compound; symmetry; functional; remark; E_form [eV per atom]; lab value
GaLiSSe; Pmn2_1, No. 31; PET-OMat-S (machine-learned potential); -; -0.9; -
ordered Ga0.5Al0.5N; P3m1, No. 156; GGA-PBEsol; -; -1.0; -
Pb3S5Sn2; C2/m, No. 12; r2SCAN meta-GGA; -; -0.6; -
IrMo2O8Ru; P2/m, No. 10; r2SCAN meta-GGA; -; -1.6; -
ordered Hf0.25Zr0.5Ti0.25O2; I-4, No. 82; r2SCAN meta-GGA; -; -3.6; -
Al5Ni2; R-3m, No. 166; DFT-LDA; -; -0.3; -
B2 HfRu; -; DFT-LDA; doubtful: it includes the strain energy of another functional's geometry; -0.8; formation enthalpy = -183.6 kJ/mol, or -0.9514 eV/atom (calorimetry)
MoSe2Te2Zr; Pm, No. 6; r2SCAN+rVV10; -; -0.7; -
Al3BiGaSb3; Pmm2, No. 25; PBE+D3(BJ); doubtful: it includes the strain energy of another functional's geometry; 0.0; -
ordered W0.5Mo0.5S0.5Te1.5; Imm2, No. 44; DFT-LDA; doubtful: it includes the strain energy of another functional's geometry; -0.3; -
GeHfO8TiZr; I-4, No. 82; r2SCAN+D3(BJ)-ATM; -; -3.1; -
ordered SrHf0.25Ti0.25Zr0.5O3; P4/m, No. 83; GGA-PBEsol; -; -3.4; -